Computed values

Ti2Pt9Ge (titanium platinum germanide) (P4/mmm), neutral O at an interstitial site, 24-atom cell, μ_i = μ_i(pure element) by DFT-LDA (remark: doubtful: it includes the strain energy of another functional's geometry) -> defect formation energy 2.91 eV
Cr23C6 (chromium carbide) (Fm-3m), Mo-for-Cr substitution (3-fold site), site fraction 1/23 by optB88-vdW -> density of states within about 0.4 eV of the Fermi level 0.833 states/eV per atom
Ga4Al2N5P (Cm) by r2SCAN meta-GGA -> lattice constant a 12.13 Å, lattice constant b 3.269 Å, lattice constant c 7.766 Å
InAl5As6 (indium aluminum arsenide) (C2), (100)-oriented surface, 18.3 Å thick film by HSE06 hybrid DFT -> theoretical band gap 1.64 eV
CdZn4S3Te2 (Imm2), (010) surface, 6.1 Å film by HSE06 hybrid DFT -> theoretical smallest direct gap 1.704 eV
Co2ZrSi2 (cobalt zirconium silicide) (I4/mmm), Ir-for-Co substitution, 25% Ir substitution by r2SCAN+rVV10 -> density of states within about 0.4 eV of the Fermi level 0.463 states/eV per atom
RbIn4I5 (rubidium indium iodide), thin film exposing the (100) face, approximately 11 Å thick, {310} in cubic notation, with thallium replacing the outermost indium by HSE06 hybrid DFT -> electron affinity 2.29 eV
Fe2Pd8Au, (001) film, about 12 Å thick (on the ordered crystal's own axes) by r2SCAN meta-GGA -> work function 4.47 eV
LuO2 (lutetium oxide) (C2/m), (010)-oriented surface, 7.1 Å thick film by MACE-MPA-0 (machine-learned potential) -> surface energy 1.26 J/m2
Mn2Ga5 intermetallic (P4/mbm) by DFT (PBEsol) -> volume 14.3 Å³/atom; vs experiment: volume 15.19 Å³/atom (293 K, diffraction)
Mn2CoBi3S6 (manganese cobalt bismuth sulfide) (C2/m) by HISS (remark: doubtful) -> volume 21.7 Å³/atom
HfVO4 (hafnium vanadium oxide), thin film exposing the (001) face, ~10 Å slab cut parallel to the {110} planes of the tetragonal parent structure by DFT (PBEsol) -> lattice constant a 3.070 Å, lattice constant b 6.572 Å, mean distance to the nearest neighbour 1.898 Å, height between the outermost atoms 9.484 Å
PbSnTe2 (lead tin telluride) (Amm2), nanosheet, 3L by r2SCAN+rVV10 -> cleavage energy 0.49 J/m2
InGa6AlN8 (F-43m), neutral N vacancy (next to 3 Ga and 1 In), 32-atom cell by HSE06 hybrid DFT -> theoretical widest gap near the Fermi level 2.000 eV, theoretical gap between filled and empty levels 0.000 eV
SrZn2Al6 intermetallic (P4/mmm), neutral Sr-on-Al antisite (site 1 of 3), 36-atom cell, μ_i = μ_i(pure element) by r2SCAN+SOC -> defect formation energy 1.15 eV
TaNbMoP3 (tantalum niobium molybdenum phosphide) (Cm), (010)-oriented surface, 9.8 Å thick film by HSE03+SOC (remark: doubtful: it includes the strain energy of another functional's geometry) -> surface energy 2.64 J/m2
TiCoNi6 intermetallic (P4/mmm) by DFT (PBEsol) -> density of states within about 0.4 eV of the Fermi level 1.122 states/eV per atom, spin polarisation near the Fermi level -56.31 %, largest spin moment on one atom 1.892 μB
MgVO3 (magnesium vanadium oxide) (Cmcm), Mn-for-Mg substitution, site fraction 1/6 by HSE06 hybrid DFT -> lattice constant a 5.273 Å, lattice constant b 10.14 Å, lattice constant c 5.224 Å, mean distance from the doped site to its 5 nearest neighbours 2.093 Å, change in volume per atom 1.071 %
ScHf2Zr4 intermetallic (R-3m) by r2SCAN meta-GGA -> lattice constant a 3.231 Å, lattice constant c 54.21 Å, density 7.792 g/cm³, mean distance to the nearest neighbour 3.148 Å, shortest distance between two atoms 3.134 Å
TiGeN2O (Cc) by AM05 (remark: doubtful: it includes the strain energy of another functional's geometry) -> energy of formation -1.21 eV/atom
AlB2P3 (Pmm2), Ga-for-Al substitution, site fraction 1/8 by PET-MAD-S 1.6 (machine-learned potential) -> substitution energy 0.09 eV
WC-type NbN (P-6m2), Sc substituting for Nb, 1 in 18 by PET-OMat-S (machine-learned potential) -> substitution energy -0.87 eV
Ba2Pt2In intermetallic (C2/c), (010)-oriented surface, 9.3 Å thick film by HSE06 hybrid DFT -> theoretical band gap 0.00 eV
CuAlTeS (P-4) by PET-MAD-S 1.6+D3(BJ) (machine-learned potential) -> volume 22.2 Å³/atom
Sr2La3ScSn2O12 (R3) by r2SCAN meta-GGA -> energy of formation -3.12 eV/atom
Ti8Ta2Al4C5Cl (Cm), far pair by r2SCAN meta-GGA -> shortest distance between the two Cl atoms 7.467 Å
CsK2CoO2 (cesium potassium cobalt oxide) (I4/mmm), neutral native Cs interstitial, 30-atom cell, μ_i = μ_i(pure element) by r2SCAN meta-GGA -> defect formation energy 3.51 eV
Rh2Co3Ni intermetallic (C2/m) by SevenNet-l3i5 (machine-learned potential) -> volume 12.2 Å³/atom
Ca2Cu3, (10-10) film, about 11 Å thick, with Sr for the outermost Ca by HSE06 hybrid DFT (remark: doubtful) -> density of states within about 0.2 eV of the Fermi level 0.493 states/eV per atom
GaAl2P2Sb (I-4m2), In-for-Al substitution, site fraction 1/10 by r2SCAN meta-GGA -> lattice constant a 4.042 Å, lattice constant c 17.24 Å, mean distance from the doped site to its 4 nearest neighbours 2.647 Å, change in volume per atom 1.347 %
BaLa2ZnO5 (I4/mcm), Ca substituting for Ba, 1 in 4 by PBEsol+D3 (remark: doubtful: it includes the strain energy of another functional's geometry) -> substitution energy 0.88 eV
InGaSe3 (indium gallium selenide) (Cc) by r2SCAN+D3(BJ)-ATM -> mean electron mass 0.16 m_e